- Ta3S2 in Aem2: r2SCAN meta-GGA enthalpy of formation -0.9 eV per atom
- Pd2MgDy2 in P4/mbm: r2SCAN meta-GGA enthalpy of formation -0.8 eV per atom
- PdLi2H3 in Cmcm: r2SCAN meta-GGA enthalpy of formation -0.4 eV per atom
- BeNaSb in P63/mmc: r2SCAN+rVV10 enthalpy of formation -0.3 eV per atom
- Hf2YbBaO6 in Pmn21: r2SCAN meta-GGA enthalpy of formation -3.6 eV per atom
- Sn3Sc2TeO12 in Cmm2: r2SCAN meta-GGA enthalpy of formation -2.2 eV per atom
- potassium aurate(III) (KAuO2) in Cmce: r2SCAN meta-GGA enthalpy of formation -0.9 eV per atom
- SnAl2Cu13S16 in Cm: r2SCAN meta-GGA enthalpy of formation -0.4 eV per atom
- Bi9K23O24 in Cm: r2SCAN+rVV10 enthalpy of formation -1.5 eV per atom
- Tc3N in P63/mmc: r2SCAN meta-GGA enthalpy of formation -0.1 eV per atom
- Ni4CoMn4Li3Ge4 in P-43m: r2SCAN meta-GGA enthalpy of formation -0.3 eV per atom
- V2LaB6 in Immm: r2SCAN meta-GGA enthalpy of formation -0.7 eV per atom
- marcasite-type osmium diantimonide: r2SCAN meta-GGA enthalpy of formation -0.1 eV per atom [lab value: formation enthalpy -22.2 kJ/mol (powder, high-temperature direct synthesis calorimetry)]
- BaAg in Cmcm: r2SCAN+rVV10 enthalpy of formation -0.2 eV per atom
- Co3Fe3Ti2 in P-6m2: r2SCAN meta-GGA enthalpy of formation 0.0 eV per atom
- MoZn2CdN4 in Pmn21: r2SCAN meta-GGA enthalpy of formation -0.3 eV per atom
- Ba2OS in R-3m: r2SCAN+rVV10 enthalpy of formation -2.6 eV per atom
- BeRuTcY2B3 in Pc: r2SCAN meta-GGA enthalpy of formation -0.5 eV per atom
- MgSb2S4 in Pnma: r2SCAN+rVV10 enthalpy of formation -0.7 eV per atom
- Ag3Li in Pm-3m: r2SCAN meta-GGA enthalpy of formation -0.1 eV per atom
- dipotassium acetylide (K2C2) in I41/acd: HSE06 hybrid DFT enthalpy of formation 0.2 eV per atom
- Co3RuBe4 in Fmm2: r2SCAN meta-GGA enthalpy of formation -0.2 eV per atom
- Zr2TeO6 in P21/c: r2SCAN+D4 enthalpy of formation -2.9 eV per atom
- SnAu6Ge3Si6P12 in R3m: r2SCAN meta-GGA enthalpy of formation -0.2 eV per atom
- CrSrF4 in I4/mcm: r2SCAN+U enthalpy of formation -3.5 eV per atom
- InAlO2 in R-3m: r2SCAN meta-GGA enthalpy of formation -2.4 eV per atom
- ordered Sc0.5Ga0.5N in Pna21: r2SCAN meta-GGA enthalpy of formation -1.2 eV per atom
- HfGeTe4 in P21/m: rev-vdW-DF2 enthalpy of formation -0.4 eV per atom
- Rh2B in P63/mmc: r2SCAN meta-GGA enthalpy of formation -0.2 eV per atom
- Sn3PbAs4 in Cmmm: r2SCAN meta-GGA enthalpy of formation 0.0 eV per atom
- Cd2Hf2C3N8 in R-3m: r2SCAN meta-GGA enthalpy of formation -0.6 eV per atom
- Ni2Mg2H3 in Cmmm: GGA-PBEsol enthalpy of formation -0.2 eV per atom